{"compound": "Ti₂GeC MAX phase", "space_group": "P6₃/mmc", "method": "HSE06+D3", "lattice constant a [Å]": 3.010, "cell length c [Å]": 12.765, "lab value": "a = 3.07, c = 12.93 Å (MAX phase)"}
{"compound": "SnAg₈Se₆", "space_group": "Pmn2₁", "method": "optB86b-vdW", "remark": "it relaxed far from the starting structure", "lattice constant a [Å]": 8.041, "cell length b [Å]": 7.768, "cell length c [Å]": 10.967, "lab value": "a = 11.07 Å (β', 298 K, on the paper's own axes)"}
{"compound": "rhombohedral germanium telluride", "method": "LDA", "lattice constant a [Å]": 4.131, "cell length c [Å]": 10.380, "lab value": "a = 4.17, c = 10.71 Å (rhombohedral)"}
{"compound": "monoclinic strontium chromate", "method": "PBEsol", "lattice constant a [Å]": 6.679, "cell length b [Å]": 7.363, "cell length c [Å]": 8.537, "lattice parameter β [degrees]": 126.32, "lab value": "a = 7.065, b = 7.376, c = 6.741 Å (monazite-type, P21/n setting, powder XRD, on the paper's own axes)"}
{"compound": "hexagonal lanthanum oxysulfide", "method": "r2SCAN0", "lattice constant a [Å]": 4.046, "cell length c [Å]": 6.952, "lab value": "a = 4.052 Å (powder XRD)"}
{"compound": "Bi₂Ge₃O₉", "space_group": "P6₃/m", "method": "PBE0", "lattice constant a [Å]": 7.046, "cell length c [Å]": 10.002, "lab value": "a = 7.006, c = 9.786 Å (diffraction)"}
{"compound": "NiSc", "space_group": "Pm-3m", "method": "optB88-vdW", "lattice constant a [Å]": 3.150, "lab value": "a = 3.171 Å (CsCl type)"}
{"compound": "CaCu5-type lanthanum pentanickel", "space_group": "P6/mmm", "method": "vdW-DF3-opt2", "lattice constant a [Å]": 4.960, "cell length c [Å]": 3.950, "lab value": "a = 5.017, c = 3.987 Å (quoted from Buschow and van Mal)"}
{"compound": "Ga₂EuSe₄", "space_group": "Fddd", "method": "PBE+D3", "lattice constant a [Å]": 12.758, "cell length b [Å]": 21.100, "cell length c [Å]": 21.255, "lab value": "a = 12.736, b = 21.336, c = 21.579 Å (diffraction, on the paper's own axes)"}
{"compound": "copper thiophosphate", "space_group": "Pmn2₁", "method": "r2SCAN+D3", "lattice constant a [Å]": 7.168, "cell length b [Å]": 6.251, "cell length c [Å]": 6.006, "lab value": "a = 7.289, b = 6.334, c = 6.083 Å (single crystal, 296 K, single-crystal XRD, on the paper's own axes)"}
{"compound": "ZnSO4·7H2O", "space_group": "P212121", "method": "revPBE", "lattice constant a [Å]": 6.930, "cell length b [Å]": 12.178, "cell length c [Å]": 12.682}
{"compound": "alpha-tungsten disilicide", "method": "B3LYP", "lattice constant a [Å]": 3.249, "cell length c [Å]": 7.862, "lab value": "a = 3.2, c = 7.81 Å (C11b)"}
{"compound": "potassium triborate", "space_group": "P2₁/c", "method": "B3LYP", "lattice constant a [Å]": 9.521, "cell length b [Å]": 6.703, "cell length c [Å]": 21.307, "lattice parameter β [degrees]": 94.04}
{"compound": "Co₃Nb", "space_group": "P6₃mc", "method": "vdW-DF3-opt2", "lattice constant a [Å]": 4.672, "cell length c [Å]": 15.303}
{"compound": "AlI3", "space_group": "P21/c", "method": "AM05", "remark": "it relaxed far from the starting structure", "lattice constant a [Å]": 16.179, "cell length b [Å]": 12.804, "cell length c [Å]": 21.666, "lattice parameter β [degrees]": 110.80}
{"compound": "B2 AgMg", "method": "OFR2", "lattice constant a [Å]": 3.273, "lab value": "a = 3.32 Å (B2)"}